First-principles data

| formula | space group | case | method | remark | computed lowest direct bandgap [eV] | lab value |
|---|---|---|---|---|---|---|
| Ga1 O1 P1 S3 | P1 | -1.2% uniaxial strain along [001] | DD-r²SCANH | - | 5.039 | - |
| O3 Pb1 Sn1 | C2/m | - | r²SCAN+rVV10 | - | 2.544 | O3 Pb1 Sn1 (Fd-3m): band gap = 2.8 eV (powder, UV-vis diffuse reflectance) |
| K2MgC2O6 | R-3m | - | DD-RSH-CAM | - | 9.389 | - |
| ordered Mg<sub>0.5</sub>Zn<sub>0.5</sub>O | P4/mmm | -0.5% uniaxial strain along [110] | GW (G0W0 from r²SCAN) | - | 5.060 | Mg0.5Zn0.5O (alloy, P63mc): band gap = 4.5 eV (film) |
| ordered Si<sub>0.5</sub>Ge<sub>0.5</sub> | Fmmm | -0.5% biaxial strain in the (001) plane | r²SCAN | doubtful: the gap is so narrow that the bands may be crossed or inverted | 0.367 | - |
| ordered Hg<sub>0.5</sub>Zn<sub>0.5</sub>Te | P-4m2 | -3% biaxial strain in the (001) plane | GW (G0W0 from r²SCAN) | - | 0.791 | - |
| SrBiS2Cl | C2/m | - | evGW0@r²SCAN | - | 3.413 | - |
| orthorhombic CsPbBr<sub>3</sub> | - | +1.6% uniaxial strain along [010], other dimensions held | DD-r²SCANH | - | 4.902 | - |
| orthorhombic MgSiN<sub>2</sub> | Pna2<sub>1</sub> | +1.6% biaxial strain in the (001) plane, other dimensions held | HSE | - | 5.674 | MgSiN2 (Pna21): smallest direct gap = 6.35 eV (film, optical transmittance) |
| Cd4Pb2SSe5 | P3m1 | on the lattice of Cd4Hg2SSe5 | PBE0+SOC | - | 2.294 | - |
| half-Heusler ZrRhSb | - | +1.5% biaxial strain in the (110) plane | HSE | - | 2.353 | - |
| Cs1 Sc1 Se2 | R-3m | on the lattice of CsScS2 | evGW0@r²SCAN | - | 3.585 | - |